ZnThPN [R-3m, rhombohedral] by DFT-PBEsol -> formation enthalpy -1.21 eV/atom
LiBiC2O6 [Pmc21, orthorhombic] by DFT-r2SCAN -> formation enthalpy -1.59 eV/atom
(HCl)(HI)2 [Cmc21] by r2SCAN+rVV10 -> formation enthalpy -0.19 eV/atom
TaGaBa2O6 [Fm-3m, cubic] by DFT-r2SCAN -> formation enthalpy -3.01 eV/atom
MoBa2O5 [P4mm, tetragonal] by r2SCAN+U -> formation enthalpy -2.68 eV/atom
Zn2NF [Pna21] by r2SCAN+rVV10 -> formation enthalpy -1.01 eV/atom
Os9Ru3B14H2 [P3m1, trigonal] by DFT-r2SCAN -> formation enthalpy -0.23 eV/atom
Tl3Ag4 [R-3m, rhombohedral] by DFT-r2SCAN -> formation enthalpy 0.10 eV/atom
BiCa4Te2I [Cmmm, orthorhombic] by r2SCAN+rVV10 -> formation enthalpy -1.63 eV/atom
AsPSe3 [P3, trigonal] by DFT-r2SCAN -> formation enthalpy -0.02 eV/atom
Sr8H8I5Br3 [Pm, monoclinic] by r2SCAN+rVV10 -> formation enthalpy -1.47 eV/atom
Pb3GeS4 [P-1, triclinic] by DFT-r2SCAN -> formation enthalpy -0.55 eV/atom
Al2AgAsSe2 [I-4m2, tetragonal] by r2SCAN+rVV10 -> formation enthalpy -0.65 eV/atom
SrRb2Cl4 [I4/mmm, tetragonal] by r2SCAN+D3 -> formation enthalpy -2.50 eV/atom
NaSbTe2 [C2/c, monoclinic] by DFT-r2SCAN -> formation enthalpy -0.54 eV/atom
LiC [R-3m, rhombohedral] by DFT-r2SCAN -> formation enthalpy 0.12 eV/atom; vs experimental value: LiC (orthorhombic, Immm): formation enthalpy -0.154 eV/atom
TlPt2S3 [P-3m1] by r2SCAN+rVV10 -> formation enthalpy -0.53 eV/atom
SrSb3 [Pm-3m, cubic] by DFT-PBEsol -> formation enthalpy -0.46 eV/atom
InTl2 [I4/mmm, tetragonal] by DFT-r2SCAN -> formation enthalpy 0.01 eV/atom
In2LaI5 [Imm2, orthorhombic] by r2SCAN+rVV10 -> formation enthalpy -1.11 eV/atom
ScOBr [Cmcm, orthorhombic] by r2SCAN+rVV10 -> formation enthalpy -3.07 eV/atom
Pb(SCN)Cl [Pnma] by r2SCAN+rVV10 -> formation enthalpy -0.41 eV/atom
Mg2LiB4 [Immm, orthorhombic] by DFT-r2SCAN -> formation enthalpy -0.03 eV/atom
cubic perovskite NbKO3 by DFT-r2SCAN -> formation enthalpy -2.77 eV/atom; vs experimental value: NbKO3 (orthorhombic perovskite, Amm2): formation enthalpy -1336 kJ/mol (powder, 298 K, oxide melt solution calorimetry with thermochemical cycle)
SrCdC4 [Fmmm] by DFT-r2SCAN -> formation enthalpy -0.16 eV/atom
Zr3CTe [Cmcm, orthorhombic] by DFT-PBEsol -> formation enthalpy -0.88 eV/atom
SiP3 [Im-3m, cubic] by DFT-PBEsol -> formation enthalpy -0.05 eV/atom
AlSeBr [Pnma, orthorhombic] by r2SCAN+rVV10 -> formation enthalpy -1.13 eV/atom
SnYTe [P4/nmm, tetragonal] by DFT-r2SCAN -> formation enthalpy -1.11 eV/atom
Ba2PbHfO6 [R-3] by DFT-r2SCAN -> formation enthalpy -2.79 eV/atom
Ca3C3S [Aem2, orthorhombic] by BEEF-vdW -> formation enthalpy -0.75 eV/atom
LaThBeSi3 [Imm2] by r2SCAN+rVV10 -> formation enthalpy -0.69 eV/atom